DFT results

Formula & Space group & System & experiment & Functional & Remark & Calculated band gap [eV] \\
\hline
KBaAs & P63/mmc & - & - & sX-LDA & - & 0.69 \\
Cs$_2$ZnCl$_4$ (cesium tetrachlorozincate) & I4/mmm, #139 & - & - & HLE16 & - & 4.43 \\
InLa$_2$NY & P4/mmm, #123 & - & - & rMS-RPBEl & - & 0.00 \\
Li$_2$GeF$_6$ (lithium hexafluorogermanate) & P$\bar{3}$1m, #162 & - & - & SCAN & - & 7.05 \\
O$_6$Ru$_2$Sr & P$\bar{3}$1m, #162 & +2.25% [1$\bar{1}$00]/[0001] shear strain & unstrained O6Ru2Sr (P-31m): band gap 0.4 eV (single crystal, 10 K, Ru L3 RIXS) & PBEsol+DMFT & - & 0.00 \\
BaBiFSr & P4/nmm, #129 & - & - & hybrid DFT (HSE06) & - & 1.29 \\
AgInSTe & I2$_1$2$_1$2$_1$, #24 & - & - & r2SCAN+SOC & - & 0.58 \\
fluorite-type PtSn2 & Fm-3m & - & - & HSE12s+SOC & - & 0.00 \\
Hf$_2$RuZn & P4/mmm, #123 & - & - & vdW-DF3-opt1 & - & 0.00 \\
AlTa$_2$Zn & I4/mmm, #139 & lattice fixed to that of Ta$_2$AuAl & - & DFT (PBEsol) & - & 0.00 \\
Cu2CdSnSeSTe2 & Cm & - & - & SCAN & - & 0.00 \\
N$_3$NbTiZr & P3m1, #156 & - & - & DFT (PBEsol) & - & 0.00 \\
BeHg$_3$STe$_3$ & R3m, #160 & - & - & DFT (PBEsol) & - & 0.31 \\
Si$_2$TiW & Imm2, #44 & - & - & HISS & - & 0.00 \\
GeSiSn & C2/m, #12 & (100) in-plane biaxial strain of -1.6% & - & DFT (PBEsol) & - & 0.00 \\
Sn2GeSi5 & R3m & - & - & r2SCAN+SOC & doubtful: the gap is so narrow that the bands may be crossed or inverted & 0.11 \\